{"compound": "YAuGe", "space_group": "P6_3mc", "method": "LAK", "E_form [eV atom⁻¹]": -0.79}
{"compound": "rock-salt BaTe", "space_group": "Fm-3m", "experiment": "formation enthalpy -269.6 kJ/mol", "method": "r²SCAN+D3", "E_form [eV atom⁻¹]": -2.13}
{"compound": "KCu4AsS4", "space_group": "P2_1", "method": "HSE06+D3", "E_form [eV atom⁻¹]": -0.47}
{"compound": "caesium chromate", "space_group": "Pnma", "experiment": "formation enthalpy -341.57 kcal/mol (298 K)", "method": "B3LYP", "E_form [eV atom⁻¹]": -2.06}
{"compound": "η-AuSn4", "space_group": "Ccce", "experiment": "AuSn4 (phase not stated): formation enthalpy -9.25 kcal/mol, or -0.0802 eV/atom (298.15 K)", "method": "DFT-LDA", "E_form [eV atom⁻¹]": -0.10}
{"compound": "tiemannite (mercuric selenide)", "experiment": "formation enthalpy -57.011 kJ/mol (α, 298 K)", "method": "DFT (PBEsol)", "E_form [eV atom⁻¹]": -0.20}
{"compound": "antimony(III) fluoride", "space_group": "Ama2", "experiment": "formation enthalpy -217.2 kcal/mol (298 K)", "method": "r²SCAN+rVV10, corrected for spin-orbit coupling", "E_form [eV atom⁻¹]": -2.50}
{"compound": "copper(I) nitride", "space_group": "Pm-3m", "experiment": "formation enthalpy 17.7 kcal/mol", "method": "OFR2", "E_form [eV atom⁻¹]": 0.23}
{"compound": "Heusler Ru2HfSn", "space_group": "Fm-3m", "method": "vdW-DF-cx", "E_form [eV atom⁻¹]": -0.63}
{"compound": "chalcopyrite cadmium silicon arsenide", "space_group": "I-42d", "experiment": "formation enthalpy -74.5 kJ/mol", "method": "HSE06+D3", "E_form [eV atom⁻¹]": -0.15}
{"compound": "La3Se4", "space_group": "I-43d", "experiment": "formation enthalpy -1340 kJ/mol (298 K)", "method": "B3LYP", "E_form [eV atom⁻¹]": -2.21}
{"compound": "diopside (calcium magnesium metasilicate)", "experiment": "formation enthalpy -3200.6 kJ/mol (diopside, 298 K)", "method": "rev-vdW-DF2", "E_form [eV atom⁻¹]": -3.09}
{"compound": "CaFe4Sb12", "space_group": "Im-3", "method": "BLYP", "E_form [eV atom⁻¹]": -0.01}
{"compound": "c-boron arsenide", "method": "RPBE", "E_form [eV atom⁻¹]": 0.01}
{"compound": "Zn3P2S8", "space_group": "P-4n2", "method": "MS2", "E_form [eV atom⁻¹]": -0.49}
{"compound": "Ga4SnS7", "space_group": "Pc", "method": "B3LYP", "E_form [eV atom⁻¹]": -0.77}
{"compound": "zincblende aluminum nitride", "experiment": "AlN (hexagonal, P63mc): formation enthalpy -318 kJ/mol, or -1.648 eV/atom (298 K)", "method": "B3LYP", "E_form [eV atom⁻¹]": -1.66}
{"compound": "CuMnO2", "space_group": "C2/m", "method": "revTPSS", "E_form [eV atom⁻¹]": -1.18}
{"compound": "Bi7O5F11", "space_group": "C2", "method": "SCAN", "E_form [eV atom⁻¹]": -2.07}
{"compound": "cubic BaTiO3", "space_group": "Pm-3m", "experiment": "BaTiO3 (P4mm): formation enthalpy -1659.8 kJ/mol (298 K)", "method": "DFT (PBE)", "E_form [eV atom⁻¹]": -3.09}
{"compound": "α-manganese arsenide", "experiment": "formation enthalpy -57.3 kJ/mol (kaneite, single crystal, 298.15 K)", "method": "rVV10", "E_form [eV atom⁻¹]": -0.14}
{"compound": "KAg11V4O16", "space_group": "Pbca", "method": "DFT (PBEsol)", "E_form [eV atom⁻¹]": -1.20}
{"compound": "CeIr2", "space_group": "Fd-3m", "method": "SCAN", "E_form [eV atom⁻¹]": -0.90}
{"compound": "chromite (FeCr2O4)", "experiment": "formation enthalpy -342 kcal/mol (spinel, 298 K)", "method": "r²SCAN+rVV10", "E_form [eV atom⁻¹]": -2.18}